DFT results

[mTASK] Ni5PtCo6 [Immm, no. 71]: electronic density of states near the Fermi level (within about 0.4 eV) = 0.730 states/eV per atom, spin polarisation of the electronic states near the Fermi level = -69.21 %, largest on-site spin moment = 2.134 Bohr magnetons
[DFT-r2SCAN] SnCdCu2Te4 [P1, no. 1]: electronic density of states near the Fermi level (within about 0.4 eV) = 0.301 states/eV per atom, energy relative to the ordered I-42m structure = 54.71 meV atom⁻¹
[DFT-PBEsol] Fe2Na2OSe2 [I4/mmm, no. 139], parallel spins: electronic density of states near the Fermi level (within about 0.4 eV) = 0.603 states/eV per atom, spin polarisation of the electronic states near the Fermi level = -38.98 %, largest on-site spin moment = 3.250 Bohr magnetons; vs experimental value: Fe2Na2OSe2 (I4/mmm): ordered moment = 3 μB (powder, for Fe, 57Fe Mössbauer hyperfine field extrapolated to 0 K)
[DFT-HSE06] PtPdV [Fmm2, no. 42]: electronic density of states near the Fermi level (within about 0.4 eV) = 0.549 states/eV per atom
[rev-vdW-DF2] Ca3Cu2O4Cl2 [I4/mmm], +2% biaxial strain in the (100) plane, other dimensions held: electronic density of states near the Fermi level (within about 0.4 eV) = 0.149 states/eV per atom
[BLYP] SnTe2 [Pa-3, no. 205], under biaxial strain of +3% in the (111) plane, other dimensions fixed (remark: doubtful): electronic density of states near the Fermi level (within about 0.4 eV) = 0.411 states/eV per atom
[N12] CuAg3Br8 [R-3m, no. 166]: electronic density of states near the Fermi level (within about 0.4 eV) = 0.989 states/eV per atom
[WC] SnGaMn [I4/mmm, no. 139], magnetic ordering: ferromagnetic: electronic density of states near the Fermi level (within about 0.4 eV) = 0.609 states/eV per atom, spin polarisation of the electronic states near the Fermi level = -7.60 %, largest on-site spin moment = 2.248 Bohr magnetons